## CaMgPt2O6 in #12, temperature: 300
Boltzmann equation in r²SCAN results
average lattice thermal conductivity at 300 K from the Boltzmann transport equation with r2SCAN: 17.21 W/(m·K)
wave-like tunneling fraction of the lattice thermal conductivity at 300 K from the Boltzmann transport equation with r2SCAN: 1 %

## TiS3 in P21/m
Boltzmann equation in r²SCAN+rVV10 results
average lattice thermal conductivity at 300 K from the Boltzmann transport equation with r2SCAN: 8.52 W/(m·K)
r2SCAN BTE phonon thermal conductivity κph in the direction of poorest heat conduction at 300 K: 1.71 W/(m·K)
wave-like tunneling fraction of the lattice thermal conductivity at 300 K from the Boltzmann transport equation with r2SCAN: 2 %
mean phonon Γ/ω (r2SCAN+vdW, 300 K): 2.4 %
κ_lat anisotropy (most conductive over least conductive direction) at T = 300 K in r2SCAN with a dispersion correction: 9.4
measured: thermal conductivity = 3.5 W/(m K) (polycrystal, 95% dense, laser flash diffusivity from 323 K)

## spinel MgRh2O4, temperature: 300, grain: 20
Boltzmann equation in r²SCAN results
average lattice thermal conductivity at 300 K from the Boltzmann transport equation with r2SCAN: 55.96 W/(m·K)
r2SCAN BTE phonon thermal conductivity κph in the direction of poorest heat conduction at 300 K: 55.96 W/(m·K)
lattice thermal conductivity anisotropy ratio κ_max/κ_min at 300 K (BTE, r2SCAN): 1.00
r2SCAN BTE mode-averaged phonon linewidth normalized by frequency at 300 K: 0.5 %
wave-like tunneling fraction of the lattice thermal conductivity at 300 K from the Boltzmann transport equation with r2SCAN: 1 %
lattice thermal conductivity κL at 300 K with 20 nm grains (r2SCAN): 8.2 W/(m·K)

## Ba3HfSiSe7 in #173, temperature: 300
Boltzmann equation in r²SCAN+rVV10 results
average lattice thermal conductivity at 300 K from the Boltzmann transport equation with r2SCAN: 0.89 W/(m·K)
r2SCAN BTE phonon thermal conductivity κph in the direction of poorest heat conduction at 300 K: 0.59 W/(m·K)
lattice thermal conductivity anisotropy ratio κ_max/κ_min at 300 K (BTE, r2SCAN): 2.49
mean phonon Γ/ω (r2SCAN+vdW, 300 K): 3.4 %
coherence fraction κC/(κP + κC) at 300 K in vdW-corrected r2SCAN: 21 %